Computed values

NbWSe4 (Pmma), Sb substituting for Se (next to 1 Nb and 2 W), 1 in 16 by GFN1-xTB (tight binding) → density of states N(E) averaged over approximately E$_F$ ± 0.4 eV 0.730 states/eV per atom
CoAuSi$_4$(11$\bar{2}$0) surface (R$\bar{3}$m, No. 166), 3.9 Å thick by PBE → surface energy 1.09 J m-2
modified-fluorite ruthenium oxide(110) surface, 6.8 Å thick by SevenNet-0 (machine-learned potential) → surface energy 1.48 J m-2
orthorhombic MgSiN2 (Pna21), (100) surface, 13.3 Å film by SevenNet-l3i5 (machine-learned potential) → surface energy 1.90 J m-2
BiSbTe$_3$ (Cm, No. 8), ultrathin sheet, 1 ML by PBE+D3(BJ) → cleaving energy 0.45 J m-2
wurtzite indium(III) antimonide(11$\bar{2}$0) surface, 11.7 Å thick by PBE → VBM depth below vacuum 4.68 eV; vs experiment: InSb (F-43m): ionisation energy 4.8 eV (sum of gap and electron affinity)
FeCoB2 (Amm2) by SevenNet-0 (machine-learned potential) (remark: without LO-TO splitting) → highest optical phonon frequency at Γ 687 1/cm
β-InSe (P63/mmc), sheet, 1 layer by PBE0@PBE → calculated lowest direct band-gap energy E$_{dir}$ 3.061 eV; vs experiment: bulk InSe (P63/mmc): band gap 1.34 eV (single crystal, 17 K, optical absorption edge)
hafnium dioxide(001) surface (Pbca, No. 61), 5.1 Å thick by optB88-vdW (remark: doubtful: it includes the strain energy of another functional's geometry) → surface energy 2.00 J m-2
GST-124 (R3m, No. 160), ultrathin sheet, 1 ML by r2SCAN+rVV10 (remark: doubtful) → VBM depth below vacuum 4.65 eV
Pt$_2$SSe$_2$Te (P3m1, No. 156) by MS2 → density of states N(E) averaged over approximately E$_F$ ± 0.2 eV 0.223 states/eV per atom
romarchite (stannous oxide) by PBE+D3(BJ) → a-axis length 3.838 Å, c lattice constant 4.748 Å, crystallographic density D$_x$ 6.397 g cm⁻³, average nearest-neighbour interatomic distance 2.243 Å, mean layer spacing 4.747 Å; vs experiment: a = 3.77 Å (tetragonal), density 6.45 g/cm³ (given as specific gravity)
ZrTiO4 (I-4m2), (100) surface, 3.9 Å film by HSE06 → EA 2.90 eV
Ti$_2$SSe$_2$Te (P$\bar{3}$m1, No. 164), $\mathrm{P_{Se}}$ center (site 1 of 2), P doping level: 8.33% by LDA → density of states N(E) averaged over approximately E$_F$ ± 0.4 eV 0.594 states/eV per atom
C54 titanium disilicide(001) surface (Fddd, No. 70), 6.4 Å thick by PET-MAD-S 1.6 (machine-learned potential) → surface energy 1.97 J m-2
MoVS$_4$ (Pmmn, No. 59) by PBE+D3(BJ) → E$_f$ -0.98 eV per atom
Sr$_2$Ca$_2$Bi$_2$O(100) surface (Imm2, No. 44), 12.0 Å thick by PET-OMat-S (machine-learned potential) → surface energy 0.60 J m-2
Sc3InO6 (Pc) by PBEsol (remark: doubtful: it includes the strain energy of another functional's geometry) → E$_{mix}$ (ref. In$_2$O$_3$ and Sc$_2$O$_3$, both Pbcn) 11.96 meV atom⁻¹
InScN$_2$ (Cm, No. 8), $\mathrm{N_{i}}^{0}$ center, periodic cell with 36 atoms by r2SCAN → largest host-atom relaxation distance 0.482 Å
scheelite hafnium germanate, $\mathrm{Zr_{Hf}}$ center, 1 of 4 replaced by PBE → substitutional energy 0.12 eV
InGa3Se4 (Cm), sheet, 2 layers by HSE06@PBE (remark: doubtful) → VBM depth below vacuum 5.84 eV
InGaNAs (P3m1), (11-20) surface, 3.7 Å film by revPBE+D3(BJ) → calculated band-gap energy 1.37 eV
W$_4$S$_3$Se$_2$Te$_3$ (Pm, No. 6) by r2SCAN+rVV10 → a-axis length 5.975 Å, unit cell dimension b 3.307 Å, c lattice constant 14.01 Å, angle between the a and c axes of the conventional cell 91.20 degrees
ThRhGa (P$\bar{6}$2m, No. 189), $\mathrm{Zr_{Th}}$ center, Zr doping level: 16.7% by r2SCAN → density of states N(E) averaged over approximately E$_F$ ± 0.4 eV 0.630 states/eV per atom
Ti$_2$CO(11$\bar{2}$0) surface (R$\bar{3}$m, No. 166), 4.5 Å thick by PBEsol → calculated band-gap energy 0.00 eV
CuCrOS (Pm), neutral O vacancy (site 1 of 2), 32-atom cell, from the pure elements by LDA (remark: doubtful: it includes the strain energy of another functional's geometry) → E$_{form}$ 3.96 eV
RuNiSi$_2$ (P2$_1$, No. 4) by PBEsol → atomic volume 12.0 Å³/atom
Si$_2$GeN$_4$(010) surface (P2$_1$/m, No. 11), 4.4 Å thick by PBEsol → average nearest-neighbour interatomic distance 1.700 Å, separation of the film's two opposite outermost atomic planes 3.670 Å, shortest nearest-neighbor distance 1.615 Å
Cs3ZnBr5 (I4/mcm), Cu substituting for Zn, 1 in 4 by LDA → total spin magnetic moment of the cell 1 μ_B, largest local spin magnetic moment μ$_{spin}$ 0.372 μ_B
chalcopyrite copper gallium selenide(110) surface (I$\bar{4}$2d, No. 122), 5.9 Å thick by HSE06 → calculated band-gap energy 1.44 eV; vs experiment: bulk CuGaSe2 (chalcopyrite, I-42d): band gap 1.68 eV (300 K)
Sr$_2$MgB$_2$O$_6$(100) surface (C2/m, No. 12), 4.0 Å thick by HSE06@PBE → calculated lowest direct band-gap energy E$_{dir}$ 4.099 eV; vs experiment: bulk Sr2MgB2O6 (C2/m): optical gap 7.21 eV (single crystal, UV cut-off edge in transmission)
beta-silver(I) selenide(001) surface, 11.5 Å thick by PBE → average nearest-neighbour interatomic distance 2.631 Å, separation of the film's two opposite outermost atomic planes 10.88 Å, shortest nearest-neighbor distance 2.535 Å